First-principles data

## rhombohedral SnSSe (R3m, no. 160)
PBE+D3(BJ) results
electronic density of states near the Fermi level (within about 0.2 eV): 0.325 states/eV per atom
mean Fermi velocity ⟨vF⟩: 5.606 10⁵ m/s

## monoclinic RuFe (Cm, no. 8), under biaxial strain of +0.5% in the (001) plane
PBEsol results
remark: doubtful
a-axis lattice constant: 8.492 Å
cell length b: 2.586 Å
c-axis lattice parameter: 7.117 Å
mass per unit volume: 11.03 g/cm³
average nearest-neighbor distance: 2.500 Å
shortest Fe–X distance (X in the first shell): 2.480 Å

## trigonal Sc2AlGaP4 (P3m1, no. 156)
MACE-MPA-0 (machine-learned potential) results
GH: 20.95 GPa
modulus of elasticity (Hill average): 56.89 GPa
C11: 101.0 GPa
C12: 44.21 GPa
C13: 51.25 GPa
C33: 105.1 GPa

## trigonal MgZnO2 (P3m1, no. 156)
PBEsol results
mass per unit volume: 4.269 g/cm³
average nearest-neighbor distance: 1.972 Å
a-axis lattice constant: 3.265 Å
c-axis lattice parameter: 5.125 Å
minimum nearest-neighbour distance for Zn: 1.979 Å

## monoclinic GeSiN2O (Cm, no. 8), under uniaxial strain of -1.5% in the [100] direction, other dimensions fixed
LDA results
remark: doubtful
direction-averaged hole mass mh (harmonic mean): 3.362 m₀

## Sc2InAl2N5 (C2/c)
r2SCAN results
mass per unit volume: 5.194 g/cm³
average nearest-neighbor distance: 2.097 Å
a-axis lattice constant: 5.327 Å
cell length b: 15.62 Å
c-axis lattice parameter: 5.330 Å
β (conventional cell): 108.6 degrees

## monoclinic LaB3O6 (C2/c, no. 15)
PBEsol results
calculated minimum direct band gap: 5.028 eV

## rhombohedral Al2PAs (R3m, no. 160), under biaxial strain of +1.2% in the (0001) plane
PET-OMat-S+D3(BJ) (machine-learned potential) results
V/N: 21.8 Å³/atom

## BiSb3Te6, isolated sheet
HSE06@PBE results
calculated minimum direct band gap: 1.269 eV

## Ag2CuSn (Pmm2), -1% uniaxial strain along [010]
PBE results
V/N: 18.1 Å³/atom

## chalcopyrite AgInSe2
PBEsol results
mass per unit volume: 5.797 g/cm³
average nearest-neighbor distance: 2.606 Å
a-axis lattice constant: 6.060 Å
c-axis lattice parameter: 11.88 Å
average Ag-site bond length (4 nearest neighbors): 2.606 Å
measured: density = 5.81 g/cm³ (chalcopyrite, X-ray), a = 6.095, c = 11.69 Å (chalcopyrite, 298 K)

## tetragonal In5P3Bi2 (I-4m2, no. 119)
r2SCAN results
remark: doubtful
electronic density of states near the Fermi level (within about 0.2 eV): 0.019 states/eV per atom

## trigonal SnSi7C8 (P3m1, no. 156)
r2SCAN+SOC results
electron band mass: 0.39 m₀

## rhombohedral InGaO3 (R-3, no. 148)
MACE-MPA-0 (machine-learned potential) results
V/N: 11.5 Å³/atom
measured: InGaO3 (P63/mmc): volume = 11.42 Å³/atom (diffraction)

## monoclinic Tl6ClBr5 (C2/m, no. 12)
PBEsol results
remark: doubtful
direction-averaged hole mass mh (harmonic mean): 0.320 m₀

## Ag2Cu2Al (R3m), +1.2% uniaxial strain along [0001]
rSCAN results
remark: doubtful: the k-mesh, or the interpolation on it, may be too coarse
electronic density of states near the Fermi level (within about 0.2 eV): 0.261 states/eV per atom

## pyrite-type PtBi2
RPBE results
electronic density of states near the Fermi level (within about 0.4 eV): 0.359 states/eV per atom

## Bi2SbS3 (P3m1)
PBE+D3(BJ) results
ΔEf: -0.36 eV/atom

## trigonal TaSiC2 (P3m1, no. 156), P3m1 ordered phase, 38% dissimilar pairs
RPBE results
remark: doubtful: it includes the strain energy of another functional's geometry
relative energy E_rel (reference: P63mc ordering): -43.07 meV atom⁻¹

## cubic NbTi (Pm-3m, no. 221)
PET-OMat-S (machine-learned potential) results
V/N: 17.5 Å³/atom

## monoclinic Y2GeSiO7 (Cm, no. 8)
WC results
direction-averaged hole mass mh (harmonic mean): 2.886 m₀

## rhombohedral InAlO3 (R-3c, no. 167)
PBE0 results
calculated minimum direct band gap: 4.506 eV

## LaLuAl2O6 (R32), -2.4% biaxial strain in the (0001) plane
HSE06@PBE results
calculated band gap: 6.77 eV

## trigonal Zr4Mo2CN (P-3m1, no. 164)
PBE results
ΔEf: -0.44 eV/atom

## monoclinic TiGeSiO6 (P2, no. 3), under biaxial strain of -3% in the (001) plane
r2SCAN results
largest Si–ligand distance in the first coordination shell: 1.614 Å
strain along the (001) plane normal: 3.456 %

## rhombohedral GaAlAsSb (R3m, no. 160), under biaxial strain of -0.8% in the (0001) plane
MACE-MPA-0 (machine-learned potential) results
remark: without LO-TO splitting
ω_max(Γ): 314 cm⁻¹

## hexagonal NbMoCu6 (P-6m2, no. 187), under 8 GPa pressure
PBEsol results
electronic density of states near the Fermi level (within about 0.2 eV): 0.855 states/eV per atom

## monoclinic P4O3S3 (C2, no. 5)
MACE-MPA-0+D3(BJ) (machine-learned potential) results
remark: without LO-TO splitting
ω_max(Γ): 664 cm⁻¹

## monoclinic TiSiO4 (P2, no. 3)
r2SCAN+rVV10 results
calculated band gap: 3.98 eV

## orthorhombic GeTe (Pnma, no. 62)
LDA results
remark: doubtful
ΔEf: -0.09 eV/atom
measured: GeTe (R3m): formation enthalpy = -33.5 kJ/mol

## hcp Ti, under 16 GPa pressure
GFN1-xTB (tight binding) results
V/N: 16.7 Å³/atom
measured: Ti (P63/mmc) at ambient pressure: volume = 17.66 Å³/atom (diffraction)

## cubic AgCu2Sb (F-43m, no. 216), under 4 GPa pressure
r2SCAN results
V/N: 16.0 Å³/atom